First-principles data

ordered In₀.₈Al₀.₂As (Cm), +1.5% biaxial strain in the (100) plane / r²SCAN / cell volume per atom 27.8 Å^3/atom
C₁₀H₁₈Br₂N₄S₂Sn (P1̄), at 0.5 GPa / r2SCAN+D3(BJ) / cell volume per atom 10.7 Å^3/atom [experiment: C10H18Br2N4S2Sn (P-1) at ambient pressure: volume 11.75 Å³/atom (293 K, diffraction)]
Ag2ZnSiO4 (Pc), -1.6% biaxial strain in the (001) plane / PBEsol / cell volume per atom 12.6 Å^3/atom [experiment: unstrained Ag2ZnSiO4 (Pc): volume 12.98 Å³/atom (diffraction)]
epsilon-Au₃In / r²SCAN / cell volume per atom 18.4 Å^3/atom [experiment: volume 17.98 Å³/atom (diffraction)]
Ba2UCdO6 (Fm-3m) / PBEsol / cell volume per atom 15.9 Å^3/atom
Mg₆Si₂NF (Fm3̄m), -0.8% biaxial strain in the (111) plane / BLYP / cell volume per atom 16.5 Å^3/atom
Sr2CdSb2 (Cmc21) / MACE-MPA-0 (machine-learned potential) / cell volume per atom 33.8 Å^3/atom
Mn₂Pd₄InP (R3̄m) / r²SCAN / cell volume per atom 15.3 Å^3/atom